Ba3Ti2SnO9 in Cmmm, orthorhombic / rigid-ion Morse (force field) (remark: without LO-TO splitting) / ω_max(Γ) 696 cm^-1
YTaO4 in I-4m2 / WC / hole effective mass (harmonic mean over directions) 2.882 m_0
ZnSiCl6, two-dimensional crystal / CHGNet 0.3.0 (machine-learned potential) (remark: without LO-TO splitting) / ω_max(Γ) 431 cm^-1
ScGa2B3N6 in Cm, monoclinic / DFT (LDA) / theoretical minimum vertical band gap 2.821 eV
Mo3NbS8 in P-6m2, hexagonal / rev-vdW-DF2 / N(E) within ~0.4 eV of EF 0.204 states/eV per atom
CuGe2TiO5 in P3m1 / DFT (LDA) (remark: doubtful) / N(E) within ~0.2 eV of EF 0.221 states/eV per atom
Y2ZrNi4Si6 in I4/mmm, tetragonal / DFT-PBE / total magnetic moment per atom 0.00 Bohr magnetons per atom
RuNiAl2 in P4/mmm, tetragonal, +1.6% biaxial strain in the (001) plane, other dimensions held / PBEsol+SOC / theoretical band-gap energy 0.00 eV
Ba2TiRuO6 in Fm-3m, cubic, started as Fm-3m / DFT-PBEsol (remark: doubtful: it includes the strain energy of another functional's geometry) / ΔEf -2.55 eV atom⁻¹
SnP2 in Pa-3, cubic / revTPSS / N(E) within ~0.4 eV of EF 0.215 states/eV per atom
Y2Mn2O7 in Fd-3m, cubic, -1.5% uniaxial strain along [001] / DFT-PBEsol / maximum local spin moment 2.473 Bohr magnetons / strain-induced change in total energy 2.204 meV per atom / applied uniaxial stress (σ > 0 for tension) -4.235 GPa
strontium stannate in Imma, orthorhombic, -4.5% biaxial strain in the (001) plane, other dimensions held / DFT-PBEsol / strain-induced change in total energy 65.84 meV per atom / avg. in-plane stress (+ = tension) -19.10 GPa
zirconium orthosilicate in I41md, tetragonal / DFT (LDA) / average volume per atom 10.1 Å³ per atom; vs experimental value: ZrSiO4 (I41/amd): volume = 10.94 Å³/atom (diffraction)
Ag2YTe2F in Cmmm, orthorhombic / BLYP / average volume per atom 28.1 Å³ per atom
MnPdNi2 in I4/mmm, tetragonal / WC / total magnetic moment per atom 1.24 Bohr magnetons per atom
BWO in Aea2, orthorhombic, +1.6% uniaxial strain along [001] / HSE06@PBE / theoretical minimum vertical band gap 3.517 eV
MgZnRh4O8 in F-43m, cubic / PBEsol+U / average volume per atom 10.9 Å³ per atom
InCu7O4 in P2/m, monoclinic, +3% biaxial strain in the (100) plane, other dimensions held / DFT-PBE / avg. in-plane stress (+ = tension) 4.358 GPa
Ga4AlBN6 in Cm, monoclinic / WC (remark: doubtful: it includes the strain energy of another functional's geometry) / ΔEf -0.62 eV atom⁻¹
Ag3CuCl4 in R-3m, rhombohedral / GFN1-xTB (tight binding) / compression modulus 67 GPa
palladium / PBE+SOC / N(E) within ~0.2 eV of EF 2.062 states/eV per atom / mean Fermi velocity ⟨vF⟩ 2.885 10⁵ m/s
AgCuAl4 in P4/mmm, tetragonal / PET-OMAD-S (machine-learned potential) / Hill shear modulus 34.02 GPa / Young's modulus E in the Hill approximation 89.98 GPa / single-crystal elastic constant C11 163.3 GPa / single-crystal elastic constant C12 24.75 GPa / single-crystal elastic constant C13 70.71 GPa / single-crystal elastic constant C33 103.0 GPa
half-Heusler HfPdSn / revPBE / theoretical minimum vertical band gap 1.306 eV
CuAl2 in I4/mmm / MACE-MPA-0 (machine-learned potential) / average volume per atom 14.6 Å³ per atom; vs experimental value: CuAl2 (I4/mcm): volume = 14.96 Å³/atom (diffraction)